Simulation summary

## ordered Cd0.5Hg0.5S (space group P3m1, no. 156)
DFT-HSE06 results
theoretical Eg (direct): 1.222 eV

## tetragonal tungsten trioxide(1 0 0) (space group P4/ncc, no. 130), thickness t = 13.1 Å
DFT-PBEsol results
theoretical Eg (direct): 1.117 eV
experiment: bulk WO3 (P21/c): smallest direct gap 3.5 eV (direct optical gap, photoelectrochemical)

## sodium tantalate(11-20) (space group R3c, no. 161), thickness t = 11.0 Å
DFT-r2SCAN results
theoretical Eg (direct): 3.567 eV
experiment: bulk NaTaO3 (perovskite, Pnma): band gap 4.0 eV (approximate)

## cubic barium chloride(1 1 0) (space group Fm-3m, no. 225), thickness t = 15.5 Å
PBEsol+D3(BJ) results
theoretical Eg (direct): 5.365 eV

## zinc oxide, thin (10-10)-oriented layer, roughly 11 Å in thickness, outermost Zn sites occupied by Mg
WC results
theoretical Eg (direct): 1.389 eV

## rutile tin dioxide(1 0 0), thickness t = 7.2 Å
PW91 results
theoretical Eg (direct): 1.850 eV
experiment: SnO2 (P42/mnm): band gap 3.6 eV (n-type)

## Cd2MgO6Zn3(1 0 0) (space group C2, no. 5), thickness t = 15.2 Å
DFT-HSE06 results
theoretical Eg (direct): 2.219 eV

## schiavinatoite (BNbO4), (1 1 0) surface, thickness t = 6.5 Å
HSE06@PBE results
theoretical Eg (direct): 4.963 eV

## AsPSiZn(11-20) (space group R3m, no. 160), thickness t = 3.8 Å
DFT (LDA) results
theoretical Eg (direct): 1.372 eV

## hexagonal diamond (carbon), (10-10) surface, H-passivated thin film, t = 13.1 Å
PBE0@PBE results
theoretical Eg (direct): 3.326 eV
experiment: bulk C (diamond, Fd-3m): smallest direct gap 7.4 eV (298 K)

## 3R-tungsten disulfide
DFT-r2SCAN results
theoretical Eg (direct): 1.977 eV
experiment: smallest direct gap 2.06 eV (3R, 77 K, A exciton transition energy, exciton binding not added)

## BiSbSeTe2 (space group Pm), sheet, 1 layer
HSE06@PBE results
theoretical Eg (direct): 1.443 eV

## triclinic ruthenium tetraphosphide(0 0 1), thickness t = 18.8 Å
DFT-PBE results
theoretical Eg (direct): 0.459 eV
experiment: bulk RuP4 (h, triclinic, P-1): band gap 0.64 eV (powder, 400 to 550 K, thermal gap, twice the resistivity activation energy, resistivity vs temperature)

## 3R-molybdenum diselenide, two-dimensional (2D) nanosheet, 2-layer
GLLB-SC results
theoretical Eg (direct): 1.953 eV
experiment: bulk MoSe2 (P63/mmc): smallest direct gap 1.54 eV (spectroscopic ellipsometry)

## magnesium oxide(0 0 1) (space group Pm-3n, no. 223), thickness t = 3.8 Å
DFT-r2SCAN results
remark: doubtful: the gap is so narrow that the bands may be crossed or inverted
theoretical Eg (direct): 0.099 eV
experiment: bulk MgO (rock salt, Fm-3m): band gap 7.7 eV

## ordered PbS0.5Se0.5(1 1 0) (space group P4/mmm, no. 123), thickness t = 9.0 Å
DFT-r2SCAN results
theoretical Eg (direct): 0.921 eV
experiment: bulk PbS0.5Se0.5 (alloy, Fm-3m): band gap 0.33 eV (300 K)